Computed values

Within mBEEF, Ba3SiO5 (I4/mcm) is found to have a V/N of 17 Å3/atom. Experimentally, it has a volume of 16.62 Å³/atom (diffraction).

HfZrNiS4 (Cm, No. 8) (biaxially strained by +2% in the (001) plane) was studied in r²SCAN, where its lowest zone-center optical phonon frequency (negative if imaginary) equals 94.05 cm-1.

RbNaCdS2 (I-4m2, No. 119) was studied in PBEsol, where its C13 equals 10.82 GPa, its C33 equals 35.29 GPa, its C44 equals 3.23 GPa and its Poisson's ratio (Hill) equals 0.322.

Within MS-PBEl, tantala (C2/m, No. 12) (remark: doubtful: a label or description may not fit the structure that was computed) is found to have an enthalpy of formation of -2.7 eV atom⁻¹. Measurements on Ta2O5 (phase not stated) find a formation enthalpy of -2100 kJ/mol (298 K).

WPt4Al3 (P4/mmm, No. 123) was studied in HSE12+SOC, where its electronic DOS in a window of about ±0.2 eV centered on the Fermi energy equals 0.332 states/eV per atom.

Within vdW-DF-cx, In3BN2P2 (P3m1) is found to have an electronic DOS in a window of about ±0.2 eV centered on the Fermi energy of 0.103 states/eV per atom.

Cd4Co (I4/m, No. 87) was studied in vdW-DF3-opt2, where its electronic DOS in a window of about ±0.2 eV centered on the Fermi energy equals 0.483 states/eV per atom.

Within HSE06, alpha-quartz germania (P3121, No. 152) is found to have a computed Eg of 5.5 eV. Experimentally, it has a band gap of 6.6 eV (hexagonal, quartz type).

CsRbLi2Sn2S4 (Cm, No. 8) was studied in MACE-MPA-0 (machine-learned potential), where its V/N equals 30 Å3/atom.

Within AM05, LaInSi2 (P-3m1, No. 164) is found to have an electronic DOS in a window of about ±0.2 eV centered on the Fermi energy of 0.304 states/eV per atom.

In3Al3Sb2As4 (P3m1) was studied in PBEsol, where its lowest zone-center optical phonon frequency (negative if imaginary) equals 28.64 cm-1.

Within PBEsol, Cd2MgS3 (P63mc, No. 186) is found to have a V/N of 24 Å3/atom.

KCuCl2 (I-42d) was studied in AM05+U, where its average ε∞ equals 3.097 and its orientationally averaged refractive index in the long-wavelength limit equals 1.760.

BaBiO2I (I4mm, No. 107) ([100]–[001] shear strain: +2.25%) was studied in HSE06, where its computed Eg equals 2.9 eV.

BeZnS2 (R3m) (+0.8% biaxial strain in the (0001) plane) was studied in HSE06, where its computed Eg equals 4.0 eV.

MgAgCl3 (P-31m) was studied in r²SCAN, where its electron band mass equals 0.48 m_0.

Ag2Al (Fm-3m, No. 225) was studied in PBEsol, where its V/N equals 18 Å3/atom.

Within PET-OMat-S+D3(BJ) (machine-learned potential), InGaTe2I2 (P1, No. 1) is found to have a V/N of 36 Å3/atom.

Ta2CuAl3 (R-3m, No. 166) was studied in mBEEF, where its V/N equals 15 Å3/atom.

Within r²SCAN, Ta2Ti2CN3 (P3m1) is found to have an enthalpy of formation of -1.2 eV atom⁻¹.

L12 CrNi3 (Pm-3m) (+1% uniaxial strain along [001]) was studied in PBEsol+DMFT, where its largest paramagnetic-state d-shell local moment at long times equals 2.713 Bohr magnetons and its maximum instantaneous local moment of a d shell equals 3.209 Bohr magnetons.

Within r²SCAN, MgLa2SiO6 (R-3) is found to have an enthalpy of formation of -3.4 eV atom⁻¹.

Na2YBiTe3Se (Pm, No. 6) (biaxially strained by +2% in the (010) plane) was studied in HSE06, where its computed smallest valence-to-conduction band gap at the same k-point equals 2.213 eV.

Within HSE03, Hf2ZrTi6CN2 (Cm, No. 8) is found to have a computed Eg of 0.0 eV.